Simulation summary

When a neutral Hf-site vacancy (V<sub>Hf</sub>) in HfAl<sub>3</sub> in C2/m (32-atom supercell, Al-rich conditions) is calculated with DFT (PBEsol), the defect formation energy is 0.6 eV.
When a (110) film of AuMg (thickness ≈ 9 Å, Ag substituted for the outermost Au) is calculated with DFT (PBEsol), the density of states within about 0.2 eV of the Fermi level is 0.382 states/eV per atom.
In experiments on GeSe (Pnma), the electron affinity is 4.27 eV (ionisation energy less the band gap). When a sheet of α-GeSe (1-layer) is calculated with DFT-LDA, the electron affinity is 3.6 eV.
In experiments on AlAs (F-43m), the volume is 22.67 Å³/atom (diffraction). We ran GFN1-xTB (tight binding) on wurtzite AlAs in P6<sub>3</sub>mc and found that its volume is 22 Å³/atom.
We ran PET-OMat-S (machine-learned potential) on CoCu in C2/m and found that its volume is 11 Å³/atom.
We ran DFT (PBE) on Lu<sub>2</sub>In<sub>3</sub>N<sub>5</sub> in Immm and found that its volume is 13 Å³/atom.
When TiRuGe in P4/nmm is calculated with PET-MAD-S 1.6 (machine-learned potential), the elastic constant C44 is 68.13 GPa.
When Bi on the Te site (Bi<sub>Te</sub>) in moncheite (PtTe<sub>2</sub>) (sublattice concentration 1/18) is calculated with DFT (PBEsol), the density of states within about 0.4 eV of the Fermi level is 0.375 states/eV per atom.
When a (10-10) film of Pd (approximately 9 Å thick) is calculated with DFT-LDA, the work function is 5.6 eV.
We ran EAM (force field) on Ta<sub>2</sub>WMo<sub>2</sub> in Cm and found that its shear modulus (Hill average) is 103.8 GPa and its Young's modulus (Hill average) is 273.3 GPa.
When Fe on the Co site (Fe<sub>Co</sub>) in YCo<sub>2</sub>Ge<sub>2</sub> in I4/mmm (sublattice concentration 1/10) is calculated with DFT (PBEsol), the density of states within about 0.4 eV of the Fermi level is 0.690 states/eV per atom.
When a neutral Al-on-P antisite (next to 4 Ga) in Ga3AlP4 in Pmm2 (32-atom cell, from the pure elements) is calculated with DFT (PBEsol), the defect formation energy is 3.3 eV.
When Se<sub>5</sub>S in C2 is calculated with PBE+D3(BJ), the mean electron mass is 0.15 m_e.
When Pb on the Al site (Pb<sub>Al</sub>) (site 2 of 2) in ordered Sc<sub>0.25</sub>Al<sub>0.75</sub>N in Pmm2 (sublattice concentration 1/12) is calculated with DFT (PBE), the substitution energy is 5.9 eV.
We ran DFT (PBE) on a (110) film of InP (thickness ≈ 10 Å, Ga substituted for the outermost In) and found that its mean distance to the nearest neighbour is 2.602 Å, its height between the outermost atoms is 7.630 Å and its distance from a replaced site to the nearest atom of the rest of the film is 2.488 Å.
When TiSn<sub>2</sub>S<sub>3</sub>Se<sub>3</sub> in R3 is calculated with r²SCAN+rVV10 (remark: doubtful: the gap is so narrow that the bands may be inverted), the hole mass (harmonic mean over directions) is 0.455 m_e.
We ran DFT (PBE) on a neutral vacancy on the gold sublattice (V_Au) in AuCrS2 in R-3m (28-site supercell) and found that its net spin moment of the cell is 20 μB and its largest spin moment on one atom is 2.831 μB.
We ran HSE06@PBE on a neutral Si-site vacancy (V<sub>Si</sub>) (site 1 of 2) in LaSi<sub>2</sub>NbO<sub>8</sub> in I-4m2 (36-atom host supercell) and found that its calculated widest gap near the Fermi level is 2.331 eV, its calculated gap between filled and empty levels is 1.703 eV, its net spin moment of the cell is 4 μB and its largest spin moment on one atom is 0.345 μB.
We ran DFT (PBEsol) on the (110) facet of ScTaGe<sub>4</sub> in F222 (8.8 Å slab) and found that its density of states within about 0.2 eV of the Fermi level is 0.564 states/eV per atom.
When a neutral Hf-site vacancy (V<sub>Hf</sub>) in AlB2-type HfB<sub>2</sub> (24-atom host supercell) is calculated with DFT (PBEsol), the mean outward shift of the defect site's first shell of neighbours is -0.006 Å and the largest shift of a host atom is 0.014 Å.
We ran HSE06 hybrid DFT on Ge in P-3m1 (under -2% of biaxial strain in the (0001) plane) and found that its calculated widest gap near the Fermi level is 0.565 eV and its calculated gap between filled and empty levels is 0.565 eV.
When the (110) facet of NaAgCl<sub>2</sub> in P4/mmm (5.5 Å slab) is calculated with DFT (PBEsol), the surface energy is 0.2 J/m2.
We ran DFT (PBEsol) on the (11-20) facet of ordered ZnSe<sub>0.5</sub>Te<sub>0.5</sub> in R3m (8.3 Å slab) and found that its mean distance to the nearest neighbour is 2.449 Å, its distance between the film's outermost nuclei is 6.994 Å and its shortest distance between two atoms is 2.385 Å.
We ran HSEsol on neutral antisite S on the Hg sublattice (S<sub>Hg</sub>) in CdHgSSe in Pmm2 (32-atom host supercell) (remark: doubtful) and found that its calculated widest gap near the Fermi level is 0.920 eV.
We ran DFT (PBEsol) on a neutral Sb-site vacancy (V<sub>Sb</sub>) in ordered NiAs<sub>0.5</sub>Sb<sub>0.5</sub> in P-6m2 (32-atom supercell, elemental reference states) and found that its defect formation energy is 2.1 eV.
When MgCeLuGe2 in Cmmm is calculated with SevenNet-0 (machine-learned potential), the shear modulus (Hill average) is 26.61 GPa, the Young's modulus (Hill average) is 70.57 GPa and the Poisson's ratio (Hill average) is 0.326.
When the (010) facet of TiMoPt<sub>2</sub>Ni<sub>2</sub> in Cm (5.5 Å slab) is calculated with r2SCAN meta-GGA, the work function is 4.4 eV.
When the (010) surface of NaLiSb2Se4 in Cm (11.5 Å film) is calculated with SCAN, the ionization energy is 4.9 eV.
When MnCoS<sub>2</sub> in P-3m1 is calculated with PET-OMat-S (machine-learned potential), the energy of formation is -0.5 eV/atom.
When a sheet of W4S3O5 is calculated with r2SCAN meta-GGA (remark: doubtful), the electron affinity is 4.0 eV.
We ran DFT (PBE) on La<sub>2</sub>AuZn in P4/mmm and found that its volume is 27 Å³/atom.
We ran HSE06@PBE on the (11-20) facet of NaSnP in P6<sub>3</sub>mc (5.8 Å slab) and found that its ionization energy is 4.6 eV.